{"formula": "rock-salt ZrN", "sg": "Fm-3m", "xc": "DFT (LDA)", "bulk modulus K [GPa]": 286, "expt.": "bulk modulus 248 GPa"}
{"formula": "CrTiPb2O6", "sg": "P4/mmm, tetragonal", "xc": "SevenNet-l3i5 (machine-learned potential)", "bulk modulus K [GPa]": 154}
{"formula": "Ti2PbSrO6", "sg": "Fm-3m, cubic", "xc": "SevenNet-l3i5 (machine-learned potential)", "bulk modulus K [GPa]": 167}
{"formula": "Nb4Hf3C3N4", "sg": "Cm, monoclinic", "xc": "SevenNet-l3i5 (machine-learned potential)", "bulk modulus K [GPa]": 256}
{"formula": "VYO3", "sg": "Pm-3m, cubic", "xc": "PET-OMat-S (machine-learned potential)", "remark": "not the ground state", "bulk modulus K [GPa]": 171}
{"formula": "WC", "sg": "Fm-3m", "case": "on the lattice of TaC", "xc": "DFT-PBEsol", "bulk modulus K [GPa]": 294, "expt.": "unstrained WC (P-6m2): bulk modulus 384 GPa (multi-anvil XRD equation of state)"}
{"formula": "TiO2(B)", "sg": "C2/m, monoclinic", "xc": "DFT-r2SCAN", "bulk modulus K [GPa]": 200, "expt.": "TiO2 (P42/mnm): bulk modulus 213 GPa (Hill average of measured elastic constants)"}
{"formula": "NiPtTi2Si2", "sg": "P21/m, monoclinic", "xc": "MACE-MPA-0 (machine-learned potential)", "bulk modulus K [GPa]": 179}
{"formula": "B2 CdAu", "xc": "BLYP", "bulk modulus K [GPa]": 94}
{"formula": "Hf3S4Se2", "sg": "P-3m1, trigonal", "xc": "SevenNet-0+D3(BJ) (machine-learned potential)", "bulk modulus K [GPa]": 43}
{"formula": "GaAl2P2As", "sg": "Imm2", "xc": "PET-OMat-S (machine-learned potential)", "bulk modulus K [GPa]": 74}
{"formula": "TaMo3C4", "sg": "Pm-3m", "case": "on the lattice of TaV3C4", "xc": "DFT-PBEsol", "bulk modulus K [GPa]": 524}